DFT-PBE predicts that HfZr2TiO8 (C222) (-1% biaxial strain in the (001) plane) has a mean electron effective mass of 0.84 electron masses. SevenNet-l3i5 (machine-learned potential) gives In2Ga2AlSb5 (Imm2) (+1.5% biaxial strain in the (001) plane) an energy relative to the unstrained cell of 2.261 meV/atom and a mean in-plane stress, positive in tension of 0.743 GPa. Experiment gives MnS (α, Fm-3m) an ordered moment of 5 μB (for Mn, 4.2 K). DFT-PBEsol predicts that MnS (P63/mmc) has a largest spin moment on one atom of 3.092 μB. r2SCAN+D3(BJ) gives In6TeSe2S3 (Cm) (-2.4% uniaxial strain along [100]) a mean electron effective mass of 0.14 electron masses. Measurements on MoN (P63mc) at ambient pressure find a volume of 10.01 Å³/atom (diffraction). optB86b-vdW gives NiAs-type MoN (at 10 GPa) a volume of 9.7 Å³ per atom. PET-MAD-S 1.6 (machine-learned potential) gives Sn2HfSiO8 (R3m) a volume of 25.4 Å³ per atom. In the lab, unstrained NbO2 (I41/a) shows a volume of 11.68 Å³/atom (diffraction). MACE-MPA-0 (machine-learned potential) gives NbO2 (I41/amd) (+3% uniaxial strain along [001]) a volume of 13.1 Å³ per atom. MACE-MPA-0 (machine-learned potential) gives an isolated sheet of AsSbSe2Te a mean in-plane Young's modulus of the sheet of 34.41 N/m. DFT-PBE gives delta′-NbN (+2.4% uniaxial strain along [0001]) a lowest optical phonon at the zone centre (negative if imaginary) of 164.7 cm⁻¹. DFT-PBE gives Zn3GaAlO6 (R3m) (remark: doubtful: it includes the strain energy of another functional's geometry) a formation energy of -1.93 eV per atom. PET-MAD-S 1.6 (machine-learned potential) gives IrPtSi2 (P21/m) (+1.5% biaxial strain in the (100) plane) an energy relative to the unstrained cell of 6.820 meV/atom and a mean in-plane stress, positive in tension of 4.847 GPa. When unstrained LaAlO3 (amorphous) is measured, the band gap is 5.6 eV. PW91 gives LaAlO3 (I4/mcm) (+1.5% shear strain between [110] and [001]) a calculated band gap of 3.71 eV. AM05 gives ordered NiGe0.25Si0.75 (Cmc21) (on the lattice of Pt4GeSi3) a density of states within about 0.4 eV of the Fermi level of 0.398 states/eV per atom. Measurements on GeO2 (P3121) at ambient pressure find a volume of 13.54 Å³/atom (298 K, diffraction). PET-OMat-S (machine-learned potential) gives alpha-quartz GeO2 (at 1.5 GPa) a volume of 13.8 Å³ per atom. As measured, In0.5Ga1.5O3 (alloy, monoclinic beta-Ga2O3 type (dominant), C2/m) has a band gap of 4.55 eV (film). HSE06@PBE gives ordered In0.5Ga1.5O3 (Cm) a calculated smallest direct gap of 3.302 eV. RPBE predicts that ordered Sc0.5In0.5N (Cm) has a mean electron effective mass of 0.23 electron masses.